formula & symmetry & system & method & remark & result & measured \\
\hline
NiIn$_2$ & P$\bar{3}$m1, no. 164 & - & MACE-MPA-0 (machine-learned potential) & - & lowest Γ-point phonon frequency excluding acoustic modes (imaginary reported as negative) 66.20 cm⁻¹ & - \\
GaAs & - & [110]–[001] shear strain: +2.25% & MACE-MPA-0 (machine-learned potential) & - & lowest Γ-point phonon frequency excluding acoustic modes (imaginary reported as negative) 245.8 cm⁻¹ & - \\
CaMg2Bi2 & P-3m1 & +0.5% uniaxial strain along [1-100] & r2SCAN meta-GGA & - & lowest Γ-point phonon frequency excluding acoustic modes (imaginary reported as negative) 58.49 cm⁻¹ & - \\
InGaTe2 & R3m & - & SevenNet-l3i5+D3(BJ) (machine-learned potential) & - & lowest Γ-point phonon frequency excluding acoustic modes (imaginary reported as negative) 26.80 cm⁻¹ & - \\
CaSrZr$_2$O$_6$ & Amm2, no. 38 & - & rigid-ion Morse (force field) & - & lowest Γ-point phonon frequency excluding acoustic modes (imaginary reported as negative) -69.87 cm⁻¹ & - \\
Al3NPAs & P3m1 & - & PET-MAD-S 1.6 (machine-learned potential) & - & lowest Γ-point phonon frequency excluding acoustic modes (imaginary reported as negative) 85.36 cm⁻¹ & - \\
rutile (TiO$_2$) & - & - & DFT (PBEsol) & doubtful & lowest Γ-point phonon frequency excluding acoustic modes (imaginary reported as negative) 66.23 cm⁻¹ & - \\
Li$_2$PdAl & F$\bar{4}$3m, no. 216 & - & DFT (PBEsol) & - & lowest Γ-point phonon frequency excluding acoustic modes (imaginary reported as negative) 204.8 cm⁻¹ & - \\
ordered Cd$_{0.25}$Hg$_{0.75}$Se & P$\bar{4}$3m, no. 215 & -1% (001) biaxial strain & Stillinger-Weber (force field) & - & lowest Γ-point phonon frequency excluding acoustic modes (imaginary reported as negative) 66.02 cm⁻¹ & - \\
In$_2$Ga$_3$AlSb$_6$ & P3m1, no. 156 & - & PET-MAD-S 1.6 (machine-learned potential) & - & lowest Γ-point phonon frequency excluding acoustic modes (imaginary reported as negative) 25.07 cm⁻¹ & - \\
ordered W$_{0.5}$Mo$_{0.5}$Se$_2$ & P$\bar{6}$m2, no. 187 & uniaxial ε_[0001] = -2.25%, ε$_⊥$ = 0 & GFN1-xTB (tight binding) & - & lowest Γ-point phonon frequency excluding acoustic modes (imaginary reported as negative) 25.83 cm⁻¹ & - \\
KLaHf$_2$O$_6$ & P4/mmm, no. 123 & - & SevenNet-0 (machine-learned potential) & - & lowest Γ-point phonon frequency excluding acoustic modes (imaginary reported as negative) -53.05 cm⁻¹ & - \\
ordered In$_{0.75}$Al$_{0.25}$P & Cm, no. 8 & - & PET-OMat-S (machine-learned potential) & - & lowest Γ-point phonon frequency excluding acoustic modes (imaginary reported as negative) 55.17 cm⁻¹ & - \\
PbSiGe2 & P-4m2 & - & DFT (PBE) & - & lowest Γ-point phonon frequency excluding acoustic modes (imaginary reported as negative) 53.49 cm⁻¹ & - \\
MgZnCl$_4$ & P2/m & on the lattice of MgCdCl4 & PBE+D3(BJ) & - & lowest Γ-point phonon frequency excluding acoustic modes (imaginary reported as negative) 84.00 cm⁻¹; average high-frequency dielectric constant 3.081; zero-frequency electronic refractive index (directional average) 1.755 & - \\
Ta$_4$VC$_5$ & C2/m, no. 12 & - & MACE-MPA-0 (machine-learned potential) & - & lowest Γ-point phonon frequency excluding acoustic modes (imaginary reported as negative) 101.4 cm⁻¹ & - \\
LuAgTa$_4$O$_{12}$ & P$\bar{1}$, no. 2 & - & PET-MAD-S 1.6 (machine-learned potential) & - & lowest Γ-point phonon frequency excluding acoustic modes (imaginary reported as negative) 55.76 cm⁻¹ & - \\
Ba$_2$SnZrO$_6$ & P4/mmm, no. 123 & - & rigid-ion Morse (force field) & - & lowest Γ-point phonon frequency excluding acoustic modes (imaginary reported as negative) 96.55 cm⁻¹ & - \\
Ba$_2$ScBiO$_6$ & P4/mmm, no. 123 & - & MACE-MPA-0 (machine-learned potential) & - & lowest Γ-point phonon frequency excluding acoustic modes (imaginary reported as negative) 67.80 cm⁻¹ & - \\
CuAu-ordered Ga$_{0.5}$Al$_{0.5}$N & P$\bar{4}$m2, no. 115 & [001] axis strained uniaxially by -1% & DFT (PBEsol) & - & lowest Γ-point phonon frequency excluding acoustic modes (imaginary reported as negative) 254.4 cm⁻¹; average high-frequency dielectric constant 5.202 & Ga0.5Al0.5N (alloy, P63mc): electronic permittivity 4.4 (film, in the basal plane, infrared ellipsometry) \\
Au$_4$Co$_2$Pd$_3$Sb$_3$ & P3m1, no. 156 & - & MACE-MPA-0 (machine-learned potential) & - & lowest Γ-point phonon frequency excluding acoustic modes (imaginary reported as negative) 10.18 cm⁻¹ & - \\
In$_6$P$_5$As & C222, no. 21 & under biaxial strain of -2.4% in the (001) plane, other dimensions fixed & r2SCAN meta-GGA & - & lowest Γ-point phonon frequency excluding acoustic modes (imaginary reported as negative) 55.84 cm⁻¹ & - \\
CdZnSe2 & R3m & +2% biaxial strain in the (0001) plane, other dimensions held & PET-OMAD-S+D3(BJ) (machine-learned potential) & - & lowest Γ-point phonon frequency excluding acoustic modes (imaginary reported as negative) 43.15 cm⁻¹ & - \\
SrCaCd$_2$O$_4$ & P4/mmm, no. 123 & - & SevenNet-0 (machine-learned potential) & - & lowest Γ-point phonon frequency excluding acoustic modes (imaginary reported as negative) -160.7 cm⁻¹ & - \\
CoCl$_2$ & - & 2D form, uniaxial ε = +1.5% along the shortest lattice translation & PW91 & - & lowest Γ-point phonon frequency excluding acoustic modes (imaginary reported as negative) 151.4 cm⁻¹ & - \\
AuGaSSe & I2$_1$2$_1$2$_1$, no. 24 & - & DFT (PBE) & - & lowest Γ-point phonon frequency excluding acoustic modes (imaginary reported as negative) -30.81 cm⁻¹ & - \\
NiO & P4$_2$/mmc, no. 131 & uniaxial ε_[100] = +2%, ε$_⊥$ = 0 & DFT (PBEsol) & - & lowest Γ-point phonon frequency excluding acoustic modes (imaginary reported as negative) 211.1 cm⁻¹ & - \\
Sn$_2$Pb$_3$Ge$_5$ & I$\bar{4}$m2, no. 119 & - & DFT (PBE) & - & lowest Γ-point phonon frequency excluding acoustic modes (imaginary reported as negative) 29.57 cm⁻¹ & - \\
6H-CdI2 & P-3m1 & +3% biaxial strain in the (0001) plane & PBE+D3(BJ) & - & lowest Γ-point phonon frequency excluding acoustic modes (imaginary reported as negative) 13.53 cm⁻¹ & - \\
Y$_3$Sc$_2$BN$_6$ & Cm, no. 8 & - & SevenNet-0 (machine-learned potential) & - & lowest Γ-point phonon frequency excluding acoustic modes (imaginary reported as negative) -465.8 cm⁻¹ & - \\
Os & P6$_3$/mmc, no. 194 & under biaxial strain of +3% in the (11$\bar{2}$0) plane, other dimensions fixed & SevenNet-l3i5 (machine-learned potential) & - & lowest Γ-point phonon frequency excluding acoustic modes (imaginary reported as negative) 101.6 cm⁻¹ & - \\
ordered WSe$_{1.75}$Te$_{0.25}$ & P3m1, no. 156 & -2.4% (0001) biaxial strain & GFN1-xTB (tight binding) & - & lowest Γ-point phonon frequency excluding acoustic modes (imaginary reported as negative) 18.20 cm⁻¹ & - \\